Simulation summary

Co3Ni3Si4 (space group Pmm2), Pd substituting for Ni (next to 2 Co, 3 Ni and 6 Si), 1 in 12 by LDA → average DOS within approximately ±0.4 eV of the Fermi level 0.777 states/eV per atom, spin polarization near EF -11.93 %, net magnetic moment of the simulation cell (spin only) 3.381 Bohr magnetons, largest on-site spin moment 0.456 Bohr magnetons
Ni3Ag3Sn2 (space group No. 25), neutral missing Sn atom (V_Sn) (site 2 of 2), 32-atom host supercell by LDA → average DOS within approximately ±0.4 eV of the Fermi level 0.669 states/eV per atom
Hf3TaAl2C2 (space group No. 156) by LDA → average DOS within approximately ±0.4 eV of the Fermi level 0.340 states/eV per atom
SbAs2Se6 (space group C2/c), Sn substituting for As, 1 in 8 by PBEsol → average DOS within approximately ±0.4 eV of the Fermi level 0.275 states/eV per atom
TiNbMo2 (space group No. 123) by HSE06 → average DOS within approximately ±0.4 eV of the Fermi level 1.007 states/eV per atom
ordered Hf2.5Ti2.5Ge3 (space group No. 38) by HSE06 → average DOS within approximately ±0.4 eV of the Fermi level 0.393 states/eV per atom
CoNi2Sb (space group No. 123), Pb atom occupying a Sb lattice site (Pb_Sb), on 1 of 8 sublattice sites by SCAN+rVV10 → average DOS within approximately ±0.4 eV of the Fermi level 0.869 states/eV per atom
Heusler TaCo2Al by r2SCAN+rVV10 → average DOS within approximately ±0.4 eV of the Fermi level 0.208 states/eV per atom, spin polarization near EF 97.94 %, largest on-site spin moment 1.166 Bohr magnetons; vs measured: ordered moment = 0.75 μB (for Co)
ordered ScTe0.25Se0.75 (space group No. 221) by rMS-RPBEl → average DOS within approximately ±0.4 eV of the Fermi level 0.675 states/eV per atom
Mn4BeSn7 (space group No. 44), dopants far apart by PBEsol → average DOS within approximately ±0.4 eV of the Fermi level 0.585 states/eV per atom, spin polarization near EF -22.79 %, largest on-site spin moment 2.311 Bohr magnetons, binding energy Eb of the defect pair (negative for attraction) -0.098 eV
Nb6AlGa (space group Pm-3) by rSCAN → average DOS within approximately ±0.4 eV of the Fermi level 1.185 states/eV per atom, ΔH_mix relative to Nb3Al (Pm-3n) and Nb3Ga (Pm-3n) -4.149 meV per atom
NiAs-type IrSn by LDA → average DOS within approximately ±0.4 eV of the Fermi level 0.422 states/eV per atom
A15 Nb3Ir, Pb atom occupying an Ir lattice site (Pb_Ir), on 1 of 8 sublattice sites by r2SCAN → average DOS within approximately ±0.4 eV of the Fermi level 0.777 states/eV per atom
Ca5Bi3 (space group No. 193), neutral missing Ca atom (V_Ca) (3-fold site), 32-atom host supercell by r2SCAN+SOC → average DOS within approximately ±0.4 eV of the Fermi level 0.202 states/eV per atom
Y4Bi3PS4 (space group I-42m) by LDA (remark: doubtful) → average DOS within approximately ±0.4 eV of the Fermi level 0.102 states/eV per atom
Ta4C5 (space group No. 87) by r2SCAN → average DOS within approximately ±0.4 eV of the Fermi level 0.324 states/eV per atom
Ca3Ag2Zn7 (space group No. 12), neutral missing Ca atom (V_Ca) (20-fold site), 36-atom host supercell by PBEsol → average DOS within approximately ±0.4 eV of the Fermi level 0.455 states/eV per atom
Zr4GaPN2 (space group No. 187), O atom occupying a N lattice site (O_N), on 1 of 8 sublattice sites by r2SCAN → average DOS within approximately ±0.4 eV of the Fermi level 0.322 states/eV per atom
La3Pd2Ni7 (space group No. 12) by PBEsol → average DOS within approximately ±0.4 eV of the Fermi level 0.775 states/eV per atom
Hf3GeN2 (space group P63/mmc) by HSE06 → average DOS within approximately ±0.4 eV of the Fermi level 0.245 states/eV per atom
Nb2Se (space group C2/m) by PBEsol → average DOS within approximately ±0.4 eV of the Fermi level 0.603 states/eV per atom
ordered Hf0.5Ti0.5Te2 (space group No. 74), Nb atom occupying a Hf lattice site (Nb_Hf), on 1 of 4 sublattice sites by r2SCAN → average DOS within approximately ±0.4 eV of the Fermi level 0.459 states/eV per atom
Fe4Ni3 (space group No. 2) by r2SCAN+rVV10 → average DOS within approximately ±0.4 eV of the Fermi level 0.680 states/eV per atom, spin polarization near EF -60.10 %, largest on-site spin moment 2.952 Bohr magnetons
ZrSnS2Te2 (space group P-3m1), neutral S vacancy, 24-atom cell by rev-vdW-DF2 → average DOS within approximately ±0.4 eV of the Fermi level 0.650 states/eV per atom